- Zn$_2$PdLa$_2$ (C2/m, monoclinic): HSE06 calculated bandgap 0.00 eV
- CuAgScSi (F$\bar{4}$3m, cubic): HSE06 calculated bandgap 0.00 eV
- Sn$_2$Pb$_2$HgTe$_5$ (Imm2, orthorhombic): HSE06 calculated bandgap 0.00 eV
- Sc$_3$As$_2$S (Immm, orthorhombic), -2% (100) biaxial strain: rSCAN calculated bandgap 0.00 eV
- ZnLaGe (P4/nmm, tetragonal): HISS calculated bandgap 0.00 eV
- ScRbTe$_2$ (R$\bar{3}$m, rhombohedral), uniaxial strain ε = -0.5% along [1$\bar{1}$00]: DD-RSH-CAM+SOC calculated bandgap 1.64 eV
- SnIrSe$_4$ (C2/m, monoclinic), -1.6% (100) biaxial strain: r2SCAN+D3(BJ) calculated bandgap 0.00 eV
- tungsten ditelluride (R3m, rhombohedral): evGW0@r2SCAN calculated bandgap 1.28 eV [measured: WTe2 (1T', 6-layer polytype): band gap = 0.06 eV (quantum spin Hall monolayer on bilayer graphene/6H-SiC, scanning tunneling spectroscopy)]
- CuAu-ordered copper indium telluride: HSE12s (remark: doubtful: the k-points may have missed a band edge, or a crossing of bands) calculated bandgap 0.92 eV [measured: CuInTe2 (I-42d): band gap = 0.95 eV]
- PtRbO$_6$Br (P312, trigonal): r2SCAN calculated bandgap 1.68 eV
- MoRuNb$_2$ (C2/m, monoclinic): HSE06 calculated bandgap 0.00 eV
- Ba5AsP7 (Cm), on the lattice of Ca5AsP7: GW (G₀W₀@r2SCAN) calculated bandgap 0.80 eV